Simulation summary

[r2SCAN] G-phase Co16Hf6Ge7: maximum local magnetic moment = 1.26 μ_B, saturation magnetization = 0.00 T, spin polarization ratio at the Fermi energy (absolute value) = 0.0 %, FM stabilisation energy against the most favourable competing order = -37 meV per magnetic atom
[PBE] Cu2La5O10 (space group I4/mmm): maximum local magnetic moment = 0.20 μ_B, saturation magnetization = 0.04 T, spin polarization ratio at the Fermi energy (absolute value) = 71 %, FM stabilisation energy against the most favourable competing order = 4 meV per magnetic atom
[r2SCAN] Fe3Co3O8 (space group R-3m): maximum local magnetic moment = 3.86 μ_B, saturation magnetization = 0.73 T, spin polarization ratio at the Fermi energy (absolute value) = 6 %, FM stabilisation energy against the most favourable competing order = -142 meV per magnetic atom
[r2SCAN+U] Co2CaNaF7 (space group Imma): maximum local magnetic moment = 2.64 μ_B, saturation magnetization = 0.00 T, FM stabilisation energy against the most favourable competing order = -14 meV per magnetic atom
[PBE] Co3FeY2 (space group P6_3/mmc): maximum local magnetic moment = 2.37 μ_B, saturation magnetization = 0.61 T, spin polarization ratio at the Fermi energy (absolute value) = 56 %, FM stabilisation energy against the most favourable competing order = 11.9 meV per magnetic atom
[PBE] Fe2EuAs2 (space group I4/mmm): maximum local magnetic moment = 6.72 μ_B, saturation magnetization = 0.94 T, spin polarization ratio at the Fermi energy (absolute value) = 34 %, FM stabilisation energy against the most favourable competing order = 9 meV per magnetic atom [experimental value: ordered moment = 6.8 μB (for Eu, in the orthorhombic phase that it takes on cooling); Fe2EuAs2 (Fmmm): saturation moment per atom = 1.4 μB (in a saturating field, along c, 2 K, SQUID magnetometry)]
[r2SCAN+U] Ti2MnBr6 (space group C2/m): maximum local magnetic moment = 4.56 μ_B, saturation magnetization = 0.00 T, FM stabilisation energy against the most favourable competing order = -11 meV per magnetic atom
[r2SCAN+U] Co3La4O10 (space group Fmm2) (remark: the magnetic order is undecided): maximum local magnetic moment = 2.25 μ_B, saturation magnetization = 0.39 T, spin polarization ratio at the Fermi energy (absolute value) = 100 %, FM stabilisation energy against the most favourable competing order = 0.0 meV per magnetic atom
[r2SCAN] KFe3SiO7 (space group Cm): maximum local magnetic moment = 3.58 μ_B, saturation magnetization = 0.00 T
[r2SCAN+U] FeNaO2 (space group I-42d): maximum local magnetic moment = 3.70 μ_B, saturation magnetization = 0.00 T, FM stabilisation energy against the most favourable competing order = -281 meV per magnetic atom [experimental value: FeNaO2 (R-3m): saturation moment per atom = 1.25 μB (in a saturating field, pulsed-field magnetization to 25 T); FeNaO2 (β, Pna21): ordered moment = 4.2 μB (for Fe, 290 K)]
[r2SCAN+U+rVV10] Pt5Mn2O12 (space group P-1): maximum local magnetic moment = 4.00 μ_B, saturation magnetization = 0.00 T, FM stabilisation energy against the most favourable competing order = -9 meV per magnetic atom
[r2SCAN] Co2NbGa (space group Fm-3m): maximum local magnetic moment = 1.18 μ_B, saturation magnetization = 0.45 T, spin polarization ratio at the Fermi energy (absolute value) = 100 %, FM stabilisation energy against the most favourable competing order = 119 meV per magnetic atom [experimental value: saturation moment per atom = 0.347 μB (L2_1)]
[PBE] VMgAgF6 (space group Imma): maximum local magnetic moment = 1.50 μ_B, saturation magnetization = 0.16 T, spin polarization ratio at the Fermi energy (absolute value) = 100 %, FM stabilisation energy against the most favourable competing order = 0.0 meV per magnetic atom
[r2SCAN] Fe7Sb (space group Im-3m): maximum local magnetic moment = 2.92 μ_B, saturation magnetization = 2.10 T, spin polarization ratio at the Fermi energy (absolute value) = 24 %, FM stabilisation energy against the most favourable competing order = 236 meV per magnetic atom
[r2SCAN] Ni2Co7Mn3Ge4 (space group R-3m): maximum local magnetic moment = 3.40 μ_B, saturation magnetization = 1.27 T, spin polarization ratio at the Fermi energy (absolute value) = 21 %, FM stabilisation energy against the most favourable competing order = 70.8 meV per magnetic atom
[r2SCAN+rVV10] Fe2TeO5 (space group P21): maximum local magnetic moment = 3.70 μ_B, saturation magnetization = 0.00 T, FM stabilisation energy against the most favourable competing order = -239 meV per magnetic atom
[r2SCAN] Ba5Sb3 (space group I4/mcm): maximum local magnetic moment = 0.19 μ_B, saturation magnetization = 0.05 T, spin polarization ratio at the Fermi energy (absolute value) = 73 %, FM stabilisation energy against the most favourable competing order = 10 meV per magnetic atom
[r2SCAN] BiNiO3 (space group R3): maximum local magnetic moment = 1.40 μ_B, saturation magnetization = 0.00 T, FM stabilisation energy against the most favourable competing order = -10 meV per magnetic atom [experimental value: BiNiO3 (P-1): ordered moment = 1.76 μB (for Ni, 5 K, neutron powder diffraction)]
[PBE] VTa4O4 (space group Cmmm): maximum local magnetic moment = 0.56 μ_B, saturation magnetization = 0.06 T, spin polarization ratio at the Fermi energy (absolute value) = 35 %, FM stabilisation energy against the most favourable competing order = 3 meV per magnetic atom
[r2SCAN+U+rVV10] Fe3OCl6 (space group Amm2) (remark: the magnetic order is undecided): maximum local magnetic moment = 3.58 μ_B, saturation magnetization = 0.20 T, FM stabilisation energy against the most favourable competing order = -135.8 meV per magnetic atom
[r2SCAN] Ga2Ru9Lu3B4 (space group P6/mmm): maximum local magnetic moment = 0.39 μ_B, saturation magnetization = 0.16 T, spin polarization ratio at the Fermi energy (absolute value) = 23 %, FM stabilisation energy against the most favourable competing order = 0.0 meV per magnetic atom
[r2SCAN+rVV10] VOCl2 (space group C2/c): maximum local magnetic moment = 0.69 μ_B, saturation magnetization = 0.00 T, FM stabilisation energy against the most favourable competing order = -5 meV per magnetic atom
[r2SCAN+U] FeF2 (space group Imma): maximum local magnetic moment = 3.36 μ_B, saturation magnetization = 0.00 T, FM stabilisation energy against the most favourable competing order = -24 meV per magnetic atom [experimental value: FeF2 (P42/mnm): ordered moment = 4.05 μB (for Fe, at a low temperature); FeF2 (amorphous): saturation moment per atom = 1.3 μB (film, approximate; saturated at high field, below 21 K, magnetization)]
[r2SCAN] OsLiO3 (space group R-3): maximum local magnetic moment = 1.23 μ_B, saturation magnetization = 0.00 T